HfTe2 in P63mc (at 6 GPa) was studied in r2SCAN, where its DOS within ~0.2 eV of EF equals 0.278 states/eV per atom. In the lab, AlN (P63mc) shows a bulk modulus of 208 GPa (wurtzite, powder, high-pressure XRD). 2H-aluminum nitride was studied in PBEsol, where its B0 equals 202 GPa.